Benchmark for C2H4N6O (Pnn2)

Volume: experiment: 9.98 Å³/atom (93 K, diffraction) | calculated: r2SCAN+rVV10 9.5 Å³/atom